How well do first-principles methods describe Pb7O(BO3)(CO3)3(OH)3 (P63mc)?

### Volume
| source | value | notes |
|---|---|---|
| r²SCAN+rVV10 | 13.56 Å³/atom | calculated |
| expt. | 14.21 Å³/atom | 298 K, diffraction |